We ran DFT (r2SCAN) on a (0001) slab of Au2Ga2In in P6_3/mmc (6.6 Å film) and found that its WF is 4.18 eV.

When the (100) surface of WIrO4 in P-421m (6.9 Å film) is calculated with DFT (LDA), the calculated band gap is 0.00 eV.

When AgCoCu in I4mm is calculated with MACE-MPA-0 (machine-learned potential), the volume per atom is 13.7 Å3/atom.

When a nanosheet of ordered In0.25Ga0.75Se in Cm (1 layer) is calculated with r2SCAN+rVV10 (remark: doubtful: it includes the strain energy of another functional's geometry), the ΔHf is -0.60 eV atom⁻¹.

We ran DFT (r2SCAN) on the (100) surface of NiCu5 in C2/m (12.2 Å film) and found that its surface energy σ is 1.61 J/m^2.

We ran DFT (r2SCAN) on the Pt(Rh) defect (12-fold site) in Rh3Si2 in P-3m1 (1 in 18) and found that its density of states within about 0.4 eV of the Fermi energy is 0.212 states/eV per atom.

Measurements on Pt2Ga3 (P-3m1) find a = 4.22, c = 5.17 Å (D5_13). When Pt2Ga3 in P-3m1 is calculated with DFT (PBEsol), the unit-cell parameter a is 4.254 Å, the c-axis length is 5.215 Å, the mass per unit volume is 12.18 g/cc, the mean nearest-neighbour distance is 2.527 Å and the shortest interatomic contact is 2.510 Å.

We ran DFT (PBEsol) on a (001) slab of TiW in P2_1/m (15.4 Å film) and found that its density of states within about 0.2 eV of the Fermi energy is 1.336 states/eV per atom.

We ran SevenNet-l3i5 (machine-learned potential) on Ti2TaNbO8 in Pm and found that its ΔHf is -2.79 eV atom⁻¹.

We ran MACE-MPA-0+D3(BJ) (machine-learned potential) on the Bi(Sn) defect in zincblende tin monocarbide in F-43m (1 in 16) and found that its energy of substitution is 1.69 eV.

Experiment gives As2S3 (monoclinic, P21/c) a band gap of 2.5 eV. When arsenious sulfide (As2S3) in C2/m is calculated with PBE+D3(BJ), the calculated maximum gap around the Fermi energy is 0.847 eV and the calculated occupied-unoccupied gap is 0.847 eV.

We ran DFT (r2SCAN) on ZrHfGe2Si2 in C2 and found that its density of states within about 0.4 eV of the Fermi energy is 0.307 states/eV per atom.

When the Br(Se) defect in ordered CaSe0.5Te0.5 in R3m (25% Br) is calculated with HSEsol (remark: doubtful: the k-mesh, or the interpolation on it, may be too coarse), the calculated maximum gap around the Fermi energy is 2.841 eV, the total spin magnetic moment of the cell is 0.000 Bohr magnetons and the highest spin magnetic moment among all atomic sites is 0.000 Bohr magnetons.

In experiments on CaSnO3 (R-3), the volume is 13.29 Å³/atom (diffraction). When CaSnO3 in R-3 is calculated with DFT (PBEsol), the volume per atom is 13.3 Å3/atom.

When ordered AlP0.75As0.25 in R3m is calculated with PET-MAD-S 1.6 (machine-learned potential), the isotropic shear modulus μ (Hill approximation) is 45.39 GPa, the E_VRH is 113.7 GPa, the C11 is 146.3 GPa, the C12 is 46.70 GPa, the C13 is 36.71 GPa and the C33 is 156.7 GPa.

When a nanosheet of ordered WS1.5Te0.5 in Pmn2_1 (2 layers) is calculated with PBE+D3(BJ), the mean nearest-neighbour distance is 2.458 Å, the z_max − z_min of the atomic positions is 9.950 Å and the average interlayer spacing is 6.425 Å.